[r²SCAN] Ba3Np2O7 (space group I4/mmm): volume = 18.3 Å³ per atom
[r²SCAN] Mg3PtAl3Ge2 (space group P-62m): volume = 17.5 Å³ per atom
[r2SCAN+U+rVV10] alpha-Cu3V2O8 (space group P-1): volume = 11.7 Å³ per atom; vs measured: volume = 11.98 Å³/atom (diffraction)
[r2SCAN+rVV10] Ca7Sb3O2 (space group I4/mmm): volume = 23.9 Å³ per atom
[r²SCAN] La3Ni6Ga2 (space group Im-3m): volume = 17.0 Å³ per atom
[r²SCAN] Zr2Pd3Cd (space group P4mm): volume = 18.1 Å³ per atom
[r²SCAN] Sc5Pt6Cd (space group Immm): volume = 17.6 Å³ per atom
[HSE06] Cu2ZnSiTe2S2 (space group C2): volume = 22.5 Å³ per atom
[r²SCAN] Pt7Sn8TcS8 (space group P1): volume = 19.6 Å³ per atom
[r2SCAN+rVV10] Hf2ZrN2 (space group R-3m): volume = 14.0 Å³ per atom
[r²SCAN] Nd2S3 (space group Pnma): volume = 23.9 Å³ per atom
[HSE06] ordered Mg0.25Cd0.75O (space group Pm-3m): volume = 12.3 Å³ per atom